With DFT (PBEsol), we obtain for the (010) surface of MgFeF4 (Cmmm) (10.3 Å film) a work function of 4.47 eV.
Calculations on the (11-20) face of Sn2CuCoNb2 (No. 156) (4.3 Å thick) with DFT (PBE) yield a work function of 4.37 eV.
Calculations on the (11-20) surface of HfNbN2 (P-3m1) (6.0 Å film) with DFT-LDA yield a work function of 4.20 eV.
Calculations on the (010) face of C54-titanium disilicide (10.2 Å thick) with RPBE yield a work function of 4.51 eV. Measurements on TiSi2 (Fddd) find a work function of 4.53 eV (photoemission in ultrahigh vacuum).
Calculations on the (010) surface of Ta2NbCN2 (Amm2) (9.2 Å film) with DFT (PBE) yield a work function of 4.52 eV.
With AM05, we obtain for the (100) face of GaIn5Pt3 (No. 119) (4.5 Å thick) a work function of 4.09 eV.
With r2SCAN meta-GGA, we obtain for the (0001) face of tellurium-I (4.0 Å thick) a work function of 4.25 eV. In experiments on Te (P3121), the work function is 4.95 eV.
Calculations on a thin (11-20)-oriented layer of Ta2CS (around 8 Å in thickness, indices relative to the ordered structure's axes) with DFT (PBEsol) yield a work function of 4.13 eV.
With WC, we obtain for the (110) face of NbTiCN (No. 123) (4.4 Å thick) a work function of 3.02 eV.
With optB86b-vdW, we obtain for the (010) face of TiGe2 (titanium digermanide) (No. 71) (7.0 Å thick) a work function of 4.40 eV.
With r2SCAN meta-GGA, we obtain for the (100) face of Os2LuSi2 (No. 139) (6.2 Å thick) a work function of 4.55 eV.
With DFT (PBEsol), we obtain for a thin (001)-oriented layer of PdSi (palladium monosilicide) (thickness ~12 Å, Al replacing the outermost Si atoms) a work function of 4.11 eV.